First-principles data

Sr2AlSbO6 (No. 87) / DFT-PBEsol (remark: without LO-TO splitting) / top optical phonon 786 cm-1
Hg3SSe2 (No. 156) / Stillinger-Weber (force field) (remark: without LO-TO splitting) / top optical phonon 338 cm-1
CsMgZn3Bi3 (No. 25) / DFT-PBEsol (remark: without LO-TO splitting) / top optical phonon 232 cm-1
Pt3Cu2 (No. 166), under 8 GPa / DFT-r2SCAN (remark: without LO-TO splitting) / top optical phonon 261 cm-1
In2Ga2AsSbP2 (Pm), at 0.5 GPa / PET-OMAD-S (machine-learned potential) (remark: without LO-TO splitting) / top optical phonon 352 cm-1
Mg2CdO3 (No. 164), under 4 GPa / DFT-r2SCAN (remark: without LO-TO splitting) / top optical phonon 620 cm-1
Ca2LaO2 (No. 166) / r²SCAN+D3(BJ) (remark: without LO-TO splitting) / top optical phonon 344 cm-1
BaSrCa2O2S2 (No. 156), constrained to the BaSrCd2O2S2 lattice / DFT-r2SCAN (remark: without LO-TO splitting) / top optical phonon 594 cm-1
RuIn3 (No. 136), ε_biax = +2% in the (110) plane, all other strains zero / PET-OMAD-S+D3(BJ) (machine-learned potential) (remark: without LO-TO splitting) / top optical phonon 251 cm-1
YSc4InN6 (No. 164) / DFT (LDA) (remark: without LO-TO splitting) / top optical phonon 634 cm-1
Sr6Te2S3Se (No. 5) / DFT-PBEsol (remark: without LO-TO splitting) / top optical phonon 225 cm-1
NaCuC2 (No. 123) / HISS+SOC (remark: without LO-TO splitting) / top optical phonon 2109 cm-1
Ta4Mo (No. 166) / DFT-PBEsol (remark: without LO-TO splitting) / top optical phonon 206 cm-1
half-Heusler ScRhTe, biaxially strained by +1.5% in the (001) plane / DFT-HSE06 (remark: without LO-TO splitting) / top optical phonon 233 cm-1
Si4GeC3 (P-43m) / optB88-vdW (remark: doubtful: the result may have an error that comes from the set-up or the analysis; without LO-TO splitting) / top optical phonon 668 cm-1
NbW4MoC6 (No. 187) / PET-OMat-S (machine-learned potential) (remark: without LO-TO splitting) / top optical phonon 741 cm-1
BaSrTe2 (No. 160) / DFT-PBEsol (remark: without LO-TO splitting) / top optical phonon 141 cm-1
NaAl2BiO6 (No. 146) / MACE-MPA-0 (machine-learned potential) (remark: without LO-TO splitting) / top optical phonon 676 cm-1
Ti4ZnInO2 (No. 187), ε_biax = +2.4% in the (10-10) plane, all other strains zero / DFT-PBEsol (remark: without LO-TO splitting) / top optical phonon 476 cm-1
hexagonal ZnSe, biaxially strained by -3% in the (10-10) plane / DFT-r2SCAN (remark: without LO-TO splitting) / top optical phonon 234 cm-1; vs experiment: unstrained ZnSe (zinc blende, F-43m): highest zone-centre phonon = 205 cm⁻¹ (powder, 300 K, Raman scattering)
CdZnIn4O8 (R3m), -0.8% biaxial strain in the (0001) plane / DFT-PBEsol (remark: without LO-TO splitting) / top optical phonon 621 cm-1
BeHg3Te4 (No. 121) / DFT-HSE06 (remark: without LO-TO splitting) / top optical phonon 421 cm-1
Cu2ZnSiS2Te2 (No. 5) / DFT-r2SCAN (remark: without LO-TO splitting) / top optical phonon 458 cm-1
VNO2F6 (Cmmm) / PET-OMat-S+D3(BJ) (machine-learned potential) (remark: without LO-TO splitting) / top optical phonon 2454 cm-1
VO (No. 129), +2.25% shear deformation between [100] and [001] / DFT (LDA) (remark: without LO-TO splitting) / top optical phonon 487 cm-1
CaMnAs (No. 129), constrained to the BaMnAs lattice / HSE06+D3(BJ) (remark: doubtful: it relaxed to a cell whose proportions differ from the given one's by over 8%; without LO-TO splitting) / top optical phonon 203 cm-1
Rb2CdF2Cl2 (No. 139) / r²SCAN+D4 (remark: without LO-TO splitting) / top optical phonon 325 cm-1
B2CS (No. 122) / PET-OMat-S (machine-learned potential) (remark: without LO-TO splitting) / top optical phonon 1000 cm-1
Tl3TaS4 (No. 217) / DFT-PBEsol (remark: without LO-TO splitting) / top optical phonon 422 cm-1
SiO2 (No. 182), +0.8% uniaxial deformation along [0001] / PET-OMAD-S (machine-learned potential) (remark: without LO-TO splitting) / top optical phonon 1227 cm-1; vs experiment: unstrained SiO2 (P42/mnm): highest zone-centre phonon = 966.2 cm⁻¹ (Raman)
Al3P2As (No. 119), biaxially strained by +0.5% in the (001) plane / DFT-r2SCAN (remark: without LO-TO splitting) / top optical phonon 445 cm-1
Mo2InC (No. 160) / DFT-PBEsol (remark: without LO-TO splitting) / top optical phonon 617 cm-1